KAu$_3$SnSi$_2$Te$_6$ (space group P312) by r²SCAN+rVV10 → shear modulus 11 GPa, Young's modulus 30 GPa
ordered Hg$_{0.5}$Zn$_{0.5}$As$_2$ (space group P4$_1$) by r²SCAN+rVV10 → shear modulus 28 GPa, Young's modulus 73 GPa
Al (space group Fm-3m) by DFT (r2SCAN) → shear modulus 43 GPa, Young's modulus 113 GPa; vs experiment: shear modulus = 26.1 GPa, Young's modulus = 68 GPa (bonding wire)
ReIrB$_2$ (space group Imm2) by DFT (r2SCAN) → shear modulus 193 GPa, Young's modulus 490 GPa
Zr2TiB6 (space group Pbam) by DFT (r2SCAN) → shear modulus 222 GPa, Young's modulus 507 GPa
InMo$_3$Te$_3$ (space group P6$_3$/m) by r²SCAN+rVV10 → shear modulus 25 GPa, Young's modulus 63 GPa
Mg2HfRh2Ag (space group P4/mmm) by DFT-PBEsol → shear modulus 49 GPa, Young's modulus 129 GPa
Pb$_3$SeS$_2$ (space group I4/mmm) by DFT (r2SCAN) → shear modulus 30 GPa, Young's modulus 75 GPa
β-MoSi$_2$ (space group P6$_2$22) by DFT (r2SCAN) → shear modulus 165 GPa, Young's modulus 397 GPa; vs experiment: MoSi2 (I4/mmm): Young's modulus = 407 GPa; MoSi2 (tetragonal, I4/mmm): shear modulus = 162.9 GPa (298 K, sample density 5.966 g/cm3, about 95% dense)
V2O5 (space group P4/n) by r²SCAN+rVV10 → shear modulus 38.2 GPa, Young's modulus 87.2 GPa
Cu$_3$AsS$_4$ (space group Pmn2$_1$) by DFT (r2SCAN) → shear modulus 37 GPa, Young's modulus 96 GPa; vs experiment: Cu3AsS4 (phase not stated): shear modulus = 47.5 GPa (298 K, ultrasound), Young's modulus = 132 GPa (298 K)
Al$_4$SiO$_8$ (space group F$\bar{4}$3m) by DFT (r2SCAN) → shear modulus 115 GPa, Young's modulus 281 GPa
Mg$_3$TiNi$_2$ (space group Fd$\bar{3}$m) by DFT (r2SCAN) → shear modulus 53 GPa, Young's modulus 132 GPa
Li2Zn4O5 (space group Pnnm) by DFT (r2SCAN) → shear modulus 44 GPa, Young's modulus 119 GPa
SrNiO$_2$ (space group Cmcm) by r²SCAN+U → shear modulus 60 GPa, Young's modulus 153 GPa
SnSb$_4$As$_3$ (space group P$\bar{3}$m1) by DFT (r2SCAN) → shear modulus 19 GPa, Young's modulus 48 GPa
Sb(BO3)(TeO3) (space group P-1) by r²SCAN+rVV10 → shear modulus 38 GPa, Young's modulus 91 GPa
Mg2B2O (space group R-3m) by DFT (r2SCAN) → shear modulus 113 GPa, Young's modulus 273 GPa
NaInSn3Ge2 (space group P21212) by DFT (r2SCAN) → shear modulus 24 GPa, Young's modulus 61 GPa
Ni3GeO5 (space group P-31m) by r²SCAN+U → shear modulus 44 GPa, Young's modulus 116 GPa
NdDyBiO$_4$Br (space group P4mm) by DFT (r2SCAN) → shear modulus 36 GPa, Young's modulus 90 GPa
CdSe$_2$ (space group Pnnm) by r²SCAN+rVV10 → shear modulus 17 GPa, Young's modulus 46.6 GPa
ScMoC$_2$ (space group P6$_3$/mmc) by DFT (r2SCAN) → shear modulus 95 GPa, Young's modulus 252 GPa
CaGe2S2 (space group R-3m) by r²SCAN+rVV10 → shear modulus 31 GPa, Young's modulus 78 GPa